Simulation summary

Within r2SCAN+SOC, the Ir-Ga compound IrGa₂ in Immm is found to have a volume of 14.3 Å³ per atom. As measured, IrGa2 (Cmcm) has a volume of 15.32 Å³/atom (diffraction).
Within LDA+U, LiAg3ZrSe4 in P-43m is found to have a volume of 24.1 Å³ per atom.